Calculations on triclinic Ca2CrN3 in P-1, triclinic with r2SCAN yield a density ρ of 3.55 g cm⁻³ and a cohesive energy of the solid of 4.82 eV per atom.
With r2SCAN+U, we obtain for monoclinic LiMoF4 in P2/c, monoclinic a maximum local magnetic moment of 1.68 μ_B and a saturation magnetisation μ_0M_s of 0.00 T.
With PBEsol, we obtain for Hf2TcOs in Fm-3m a magnetization M of 0.00 μ_B/atom.
Calculations on La2CrVO6 in P21/c with r2SCAN+U yield a magnetization M of 0.10 μ_B/atom.
Calculations on LaCrO3 in R-3c with r2SCAN yield a density ρ of 6.78 g cm⁻³, a decomposition energy (negative if stable) of -126 meV/atom and a cohesive energy of the solid of 6.37 eV per atom. In experiments on LaCrO3 (Pnma), the density is 6770 kg/m³ (298 K, from lattice constants).
With PBE, we obtain for triclinic Fe2Hf5O12 in P-1, triclinic a magnetization M of 0.00 μ_B/atom.
Calculations on TiReB in Cmcm with r2SCAN yield a magnetization M of 0.00 μ_B/atom.
With PBE, we obtain for half-Heusler LiMgAs a calculated E_g^dir of 1.62 eV.
With r2SCAN, we obtain for LiO3 in Fdd2 (remark: the magnetic order is undecided) a maximum local magnetic moment of 0.31 μ_B, a saturation magnetisation μ_0M_s of 0.00 T and a FM stabilisation energy against the most favourable competing order of 0.0 meV per magnetic atom.
With r2SCAN, we obtain for orthorhombic CuZnAlS3 in C222_1, orthorhombic a density ρ of 3.72 g cm⁻³ and a cohesive energy of the solid of 3.94 eV per atom.
With r2SCAN, we obtain for tetragonal Sr5Fe3O10 in P4/mmm, tetragonal a ΔE_f of -2.51 eV per atom.
With r2SCAN, we obtain for tetragonal MgPb5 in I4/m, tetragonal a magnetization M of 0.00 μ_B/atom.
With r2SCAN+U, we obtain for triclinic CsCr2F6 in P-1, triclinic (remark: the magnetic order is undecided) a maximum local magnetic moment of 3.11 μ_B, a saturation magnetisation μ_0M_s of 0.32 T and a FM stabilisation energy against the most favourable competing order of -1 meV per magnetic atom.
With evGW0 from r2SCAN, we obtain for hexagonal K3P in P6_3/mmc, hexagonal a minimum direct band gap (evGW0) of 1.30 eV.
Calculations on hexagonal CeRhAs in P6_3mc, hexagonal with r2SCAN yield an atomic volume of 20.1 Å3/atom. When CeRhAs (Pnma) is measured, the volume is 19.92 Å³/atom (diffraction).
Calculations on orthorhombic ZrI2Cl in Pmmn, orthorhombic with HSE06 yield a calculated bandgap energy of 0.77 eV.
Calculations on NaCrGe2O6 in C2/c with r2SCAN yield a density ρ of 4.60 g cm⁻³, a decomposition energy (negative if stable) of -3 meV/atom and a cohesive energy of the solid of 4.97 eV per atom.
With HSE06, we obtain for tetragonal Ba2RhNbO6 in P4/mmm, tetragonal a calculated E_g^dir of 1.97 eV.
With r2SCAN+U, we obtain for Sr2FeWO6 in P21/c a maximum local magnetic moment of 3.48 μ_B, a saturation magnetisation μ_0M_s of 0.00 T and a FM stabilisation energy against the most favourable competing order of -5 meV per magnetic atom. In experiments on it, the ordered moment is 3.86 μB (for Fe, 10 K, neutron powder diffraction).
With HSE06, we obtain for elpasolite Rb2NaScF6 a magnetization M of 0.00 μ_B/atom.
With r2SCAN+U, we obtain for monoclinic CoFe3O6 in Cm, monoclinic a maximum local magnetic moment of 3.90 μ_B and a FM stabilisation energy against the most favourable competing order of -271 meV per magnetic atom.
Calculations on B2 PdAl in Pm-3m with PBE yield an incompressibility of 155 GPa.
Calculations on hexagonal ordered K2.5Na0.5P in P-6m2, hexagonal (gap: G0W0, wavelength: 589, thickness: 500) with r2SCAN+rVV10 with independent particles and G0W0's gap yield a polarization-dependent absorption edge shift of 0.10 eV, an optical absorption coefficient α at 589 nm of 9.90 per μm, a theoretical maximum solar cell efficiency for a film 500 nm thick of 23.0 % and an IPA optical dielectric constant of 5.68.
With r2SCAN+U, we obtain for Tl4NiOF4 in P4/nmm a calculated E_g^dir of 1.43 eV.
With r2SCAN, we obtain for tetragonal ZrPSe in P4/nmm, tetragonal a ΔE_f of -1.31 eV per atom.
Calculations on cubic CsTlF3 in Fm-3m, cubic with HSE06 yield a calculated E_g^dir of 3.90 eV.
Calculations on monoclinic PdTeS in P2_1, monoclinic with r2SCAN+rVV10 yield a decomposition energy (negative if stable) of 52 meV/atom.
Calculations on RhAsTe in Pbca with r2SCAN+rVV10 yield an atomic volume of 20.1 Å3/atom.
With PBE, we obtain for Pd3Pb2Te2 in Pmmn a ΔE_f of -0.37 eV per atom.
Calculations on monoclinic MnTiSe4 in P2/m, monoclinic with r2SCAN+rVV10 yield a ΔE_f of -0.97 eV per atom.
Calculations on tetragonal Sc5ZrSi4 in P4/m, tetragonal with PBE yield an atomic volume of 19.2 Å3/atom.
Calculations on trigonal MgNi11H6 in P-3m1, trigonal with PBE yield a magnetization M of 0.06 μ_B/atom.